Simulation summary

With PBEsol, we obtain for rhombohedral In4SbAs3Ge4S4 [R3m, #160] (lattice fixed to that of In4SbAs3Sn4S4) an average DOS within approximately ±0.4 eV of the Fermi level of 0.102 states/eV per atom.
With r2SCAN, we obtain for orthorhombic CsCoS2 [Immm, #71] a formation energy per atom of -0.87 eV atom⁻¹.
With MN15, we obtain for triclinic scandium thiophosphate (ScPS4) [P-1, #2] a calculated minimum direct band gap of 4.649 eV.
With HSE06+D3(BJ), we obtain for monoclinic C13H10N4S5 [C2, #5] (P = 0.5 GPa) a calculated minimum direct band gap of 1.122 eV.
With r2SCAN+D3(BJ), we obtain for monoclinic Pd3TaTeSe7 [Pm, #6] (+2.4% uniaxial deformation along [001], cell otherwise fixed) (remark: doubtful) a distance from Pd to its farthest first-shell neighbor of 3.322 angstrom.
With r2SCAN, we obtain for trigonal In2Al4As3P3 [P3m1, #156] an average electron effective mass of 0.35 m0.
Calculations on cubic Cu3AsSe4 [P-43m, #215] with vdW-DF-C09 yield a lowest zone-center optical phonon frequency (negative if imaginary) of 47.74 cm⁻¹.
With SOGGA11, we obtain for delafossite silver aluminate [R-3m, #166] ([1-100] axis strained uniaxially by -1.6%) a mean atomic volume of 11.1 Å³/atom. Measurements on unstrained AgAlO2 (P63/mmc) find a volume of 11.09 Å³/atom (diffraction).